DFT results

diamond (111) terminated with 2/3 F and 1/3 H
functional: DFT (PBEsol)
grafting energy: 0.691 eV per site

Yb2OsIr [Fm-3m, no. 225]
functional: r²SCAN+rVV10
enthalpy of formation: -0.2 eV/atom

Gd2CH2 [P-3m1, no. 164]
functional: DFT (r2SCAN)
Wulff shape elongation: 1
Wulff shape flatness: 1.61
percentage of total facet area from the dominant form in the equilibrium morphology: 65 %
area-weighted mean surface energy from the Wulff construction: 0.74 J/m²
energy of formation of a 5 nm nanocrystal: -0.474 eV/atom
sphericity of the Wulff shape: 0.81

ordered In0.5Al1.5O3 [Pna21, no. 33]
functional: DFT (r2SCAN)
volume: 10 A^3/atom

NpAl4 [Imma, no. 74]
functional: DFT (r2SCAN)
volume: 19 A^3/atom

PaIr3B2 [C2/m, no. 12]
functional: DFT (r2SCAN)
magnetic moment: 0.0 μB/atom

Ga-doped Ge (10^19.92 cm⁻³) grown at 700 °C
functional: r²SCAN
remark: in holes, at the solubility limit
log10 doping limit (cm⁻³): 20.82

Sn8IF31 [P4mm, no. 99]
functional: optB86b-vdW
density: 4.27 g/cc
formation energy ΔE_cp relative to the most competing phases: 38 meV per atom

K2Zn3O4 (1 1 -1) [C2/c, no. 15]
functional: r²SCAN+rVV10
surface energy per unit area: 0.8 J/m²

Sr2Mg2CuP3 [P63/mmc, no. 194]
functional: r²SCAN+rVV10
magnetic moment: 0.0 μB/atom

CrB-type YbSi [Cmcm]
functional: r²SCAN+rVV10
enthalpy of formation: -0.8 eV/atom
experimental value: formation enthalpy -102.2 kJ/mol (298 K, Knudsen effusion mass spectrometry and weight loss)

GaAlPS [R3m, no. 160]
functional: r²SCAN+rVV10
volume: 21 A^3/atom

K2BiF5 (potassium pentafluorobismuthate(III)) [Cmcm, no. 63]
functional: DFT (r2SCAN)
magnetic moment: 0.0 μB/atom

Rb2Cu9S6 [Pmm2, no. 25]
functional: DFT (r2SCAN)
volume: 19 A^3/atom

CdGeI (0001) [P-3m1, no. 164]
functional: r²SCAN+D4
surface energy per unit area: 0.1 J/m²

Hf3NbN5 [Cm, no. 8]
functional: DFT (r2SCAN)
density: 10.56 g/cc
formation energy ΔE_cp relative to the most competing phases: 79 meV per atom
crystal binding energy relative to isolated atoms: 7.17 eV/atom
total DOS at the Fermi energy: 0.22 per eV per atom